{"formula": "In₂Sb₂TeS₃Se₂", "sg": "Pm, No. 6", "xc": "PET-OMat-S+D3(BJ) (machine-learned potential)", "Γ-point frequency of the computational cell's topmost phonon branch [cm-1]": 318.7}
{"formula": "white tin (Sn)", "case": "+2% biaxial strain in the (110) plane", "xc": "HSE06", "cell volume per atom [Å3/atom]": 28.1, "experiment": "unstrained Sn (I41/amd): volume = 27.06 Å³/atom (298 K, diffraction)"}
{"formula": "CsVI6", "sg": "C2/m", "xc": "N12-SX", "maximum spin magnetic moment on a single atom [Bohr magnetons]": 1.513}
{"formula": "In₆N₃PAs₂", "sg": "P31m, No. 157", "case": "at 2 GPa", "xc": "r²SCAN", "cell volume per atom [Å3/atom]": 20.6}
{"formula": "ordered Cd₀.₂Hg₀.₈Te", "sg": "R3m, No. 160", "xc": "PET-MAD-S 1.6 (machine-learned potential)", "isotropic shear modulus μ (Hill approximation) [GPa]": 8.65, "isotropic Young's modulus in the Voigt–Reuss–Hill (VRH) scheme [GPa]": 24.12, "c11 [GPa]": 54.85, "c12 [GPa]": 31.55, "c13 [GPa]": 27.01, "c33 [GPa]": 59.63, "experiment": "Cd0.2Hg0.8Te (alloy, F-43m): Young's modulus = 48.1 GPa (single crystal, (111) face, Bridgman-grown)"}
{"formula": "tetragonal perovskite BaPbO₃", "case": "+2% biaxial strain in the (100) plane", "xc": "PBE0", "remark": "doubtful", "calculated band gap Eg [eV]": 1.12}
{"formula": "TiS₂", "sg": "P6₃mc, No. 186", "xc": "LDA", "remark": "without LO-TO splitting", "highest Γ-point phonon frequency [cm-1]": 405}
{"formula": "Ca₃Ag₂", "sg": "P3̄m1, No. 164", "xc": "PET-MAD-S 1.6 (machine-learned potential)", "c44 [GPa]": 18.20, "Voigt-Reuss-Hill Poisson ratio ν_VRH": 0.311, "longitudinal wave velocity of the polycrystalline aggregate [km/s]": 3.682, "transverse elastic wave velocity in the polycrystal [km/s]": 1.927, "elastic Debye temperature θD [K]": 207.2}
{"formula": "Sr₃CaRu₄P₄", "sg": "I4mm, No. 107", "xc": "PET-OMat-S (machine-learned potential)", "remark": "doubtful: the cell and its end members may not have kept one structure", "ΔE_mix vs. P4/nmm SrRuP and P4/nmm CaRuP [meV atom⁻¹]": -1.237}
{"formula": "ScZr2HgN", "sg": "P4/mmm", "xc": "PET-OMat-S (machine-learned potential)", "cell volume per atom [Å3/atom]": 18.0}
{"formula": "Cu₅Ge", "sg": "R32, No. 155", "xc": "HSEsol", "remark": "without LO-TO splitting", "highest Γ-point phonon frequency [cm-1]": 241}
{"formula": "Cd₂Zn₂S₃Se", "sg": "Pmm2, No. 25", "xc": "TASK", "CBM effective mass [m_0]": 0.21}
{"formula": "TiSiC₂", "sg": "P4̄m2, No. 115", "xc": "PBEsol", "bulk modulus B [GPa]": 193}
{"formula": "rock-salt ZrN", "sg": "Fm-3m", "case": "+3% uniaxial strain along [111], other dimensions held", "xc": "PBEsol", "near-Fermi-level density of states (DOS, window half-width ≈ 0.2 eV) [states/eV per atom]": 0.335, "average vF [10⁵ m/s]": 9.852, "ħω_p (directional average) [eV]": 8.547, "unscreened plasma energy in the basal plane [eV]": 8.571, "ħω_p,c [eV]": 8.498, "product of resistivity and electron mean free path, averaged over directions [10⁻¹⁶ Ω m²]": 6.947, "experiment": "ZrN (Fm-3m): plasma energy = 8.08 eV (film, Drude-Lorentz fit to a published dielectric function), plasma energy = 7.35 eV (film, 295 K, Drude-Lorentz fit to published optical spectra)"}
{"formula": "CoNi₂Al₃", "sg": "P3̄m1, No. 164", "xc": "PBEsol", "near-Fermi-level density of states (DOS, window half-width ≈ 0.2 eV) [states/eV per atom]": 0.650, "ħω_p (directional average) [eV]": 5.620, "unscreened plasma energy in the basal plane [eV]": 5.559, "ħω_p,c [eV]": 5.741, "product of resistivity and electron mean free path, averaged over directions [10⁻¹⁶ Ω m²]": 7.927, "ab-plane ρ × λ [10⁻¹⁶ Ω m²]": 8.093}
{"formula": "LiNbO3-type ZnTiO₃", "sg": "R3c, No. 161", "case": "+3% biaxial strain in the (0001) plane, other dimensions held", "xc": "r²SCAN", "lowest q = 0 optical phonon frequency ν_opt (minus sign if imaginary) [cm-1]": 109.8, "average high-frequency dielectric constant": 5.439, "directionally averaged long-wavelength refractive index": 2.332, "birefringence (ne − no)": -0.218}
{"formula": "In₂Ga₂N₃As", "sg": "Pmm2, No. 25", "case": "+3.6% biaxial strain in the (010) plane", "xc": "GFN1-xTB (tight binding)", "lowest q = 0 optical phonon frequency ν_opt (minus sign if imaginary) [cm-1]": 28.22}
{"formula": "Nb₃W₅", "sg": "Im3̄m, No. 229", "xc": "PET-OMat-S (machine-learned potential)", "longitudinal wave velocity of the polycrystalline aggregate [km/s]": 4.913, "transverse elastic wave velocity in the polycrystal [km/s]": 2.369, "elastic Debye temperature θD [K]": 309.1}
{"formula": "Ag₂CdGeTe₄", "sg": "I4̄, No. 82", "xc": "PBEsol", "isotropic shear modulus μ (Hill approximation) [GPa]": 14.57, "isotropic Young's modulus in the Voigt–Reuss–Hill (VRH) scheme [GPa]": 39.57, "c11 [GPa]": 59.00, "c12 [GPa]": 39.99, "c13 [GPa]": 40.86, "c33 [GPa]": 57.14}
{"formula": "YAgNiGe2", "sg": "I-4m2", "xc": "r²SCAN", "cell volume per atom [Å3/atom]": 17.7}
{"formula": "CaMgAl₂", "sg": "Fm3̄m, No. 225", "xc": "PBEsol", "calculated band gap Eg [eV]": 0.00}
{"formula": "YRhPtZn", "sg": "F4̄3m, No. 216", "xc": "PBEsol+SOC", "remark": "doubtful: it includes the strain energy of another functional's geometry", "formation energy [eV per atom]": -0.67}
{"formula": "LaInN", "sg": "P4/nmm, No. 129", "xc": "MACE-MPA-0 (machine-learned potential)", "remark": "without LO-TO splitting", "highest Γ-point phonon frequency [cm-1]": 395}
{"formula": "ordered Sc₀.₅Al₀.₅N", "sg": "P3m1, No. 156", "case": "+1% biaxial strain in the (11-20) plane", "xc": "r²SCAN", "strain perpendicular to the (112̄0) plane [%]": -0.854}